1. ZnCdAl4Se8 (space group C2): DFT-PBEsol volume per atom 24.4 Å^3/atom
2. CdHgS2 (space group P-4m2): r²SCAN+D3(BJ) volume per atom 25.4 Å^3/atom
3. Cd4ZnTe5 (space group Imm2, #44): PET-OMAD-S (machine-learned potential) volume per atom 32.9 Å^3/atom
4. ReTe2 (space group Pa-3, #205): rVV10 volume per atom 24.4 Å^3/atom
5. beta-tridymite SiO2 (space group P6_3/mmc, #194): DFT-PBEsol volume per atom 17.1 Å^3/atom [experiment: volume 15.23 Å³/atom (diffraction)]
6. HfGeSi2O8 (space group I-4m2), -1% biaxial strain in the (001) plane: MACE-MPA-0 (machine-learned potential) volume per atom 10.1 Å^3/atom
7. TaInSe2 (space group P-6m2, #187): DFT-r2SCAN volume per atom 23.9 Å^3/atom
8. B2 NiGa: DFT-r2SCAN volume per atom 11.9 Å^3/atom [experiment: volume 12.09 Å³/atom (diffraction)]